We ran LAK on orthorhombic ZrSi₃O₈ (space group No. 71) and found that its calculated smallest direct gap is 3.917 eV.

We ran HSE06@PBE on a two-dimensional crystal of ZrSnS₄ (uniaxial strain of +2.4% in the sheet plane, transverse to the shortest primitive vector) and found that its calculated smallest direct gap is 1.782 eV.

We ran HSE06@PBE on monoclinic AlBN₂ (space group No. 8) (-1% biaxial strain parallel to (001)) and found that its calculated smallest direct gap is 4.062 eV.

We ran HSEsol on zinc-blende InAs (+2% [111] uniaxial strain, lateral dimensions fixed) and found that its calculated smallest direct gap is 0.200 eV. As measured, unstrained InAs (F-43m) has a band gap of 0.36 eV.

When K2HgO2 (space group I4/mmm) (-3% biaxial strain in the (110) plane) is calculated with HSE06@PBE, the calculated smallest direct gap is 3.855 eV.

When MgZn3O4 (space group Pm-3m) is calculated with PBEsol, the calculated smallest direct gap is 2.165 eV. Experimentally, MgZn3O4 (alloy, P63mc) has a band gap of 3.83 eV (film, optical absorption).

We ran LAK on a sheet of AgInI2 and found that its calculated smallest direct gap is 2.587 eV.

We ran HSE06@PBE on hexagonal MoSeTe (space group No. 186) (+0.5% biaxial strain parallel to (0001)) and found that its calculated smallest direct gap is 1.726 eV.

We ran PBE0 on trigonal ordered Ga₀.₅Al₀.₅N (space group No. 156) (+1% uniaxial strain parallel to [0001]) and found that its calculated smallest direct gap is 4.841 eV.

When tetragonal In₂GaN₃ (space group No. 139) is calculated with WC, the calculated smallest direct gap is 0.931 eV.

When tetragonal SnSi₂C₃ (space group No. 119) (+1.2% biaxial strain parallel to (001)) is calculated with LDA, the calculated smallest direct gap is 1.889 eV.

When Ge3Si3N8 (space group R3) (+4.5% shear strain between [0001] and [11-20]) is calculated with PBEsol, the calculated smallest direct gap is 3.053 eV.

We ran HSE06 on trigonal Mo₄SSeTe₆ (space group No. 156) and found that its calculated smallest direct gap is 0.615 eV.

We ran TPSS on tetragonal KYSn₂O₆ (space group No. 123) and found that its calculated smallest direct gap is 2.582 eV.

We ran HSE06@PBE on trigonal ordered GaSe₀.₇₅S₀.₂₅ (space group No. 156) ((0001)-plane biaxial strain: +2%, cell clamped out of plane) and found that its calculated smallest direct gap is 1.214 eV.

When La2YScO6 (space group Pm) is calculated with B3LYP, the calculated smallest direct gap is 5.330 eV.